Experiment gives NbNi3 (Pmmn) a volume of 12.32 Å³/atom (diffraction). With SevenNet-0 (machine-learned potential), we obtain for rhombohedral NbNi<sub>3</sub> (space group R-3m, No. 166) a mean atomic volume of 12 Å3/atom. With vdW-DF-C09, we obtain for tetragonal ordered Ba<sub>0.5</sub>Ca<sub>0.5</sub>Te (space group P4/mmm, No. 123) an elastic stiffness c33 of 97.86 GPa, an elastic stiffness c44 of 14.59 GPa, a Hill-averaged Poisson ratio of 0.259, a longitudinal sound velocity v<sub>l</sub> (polycrystalline) of 3.846 km/s, a polycrystalline transverse sound velocity of 2.193 km/s and a Debye temperature from elastic constants of 217.2 K.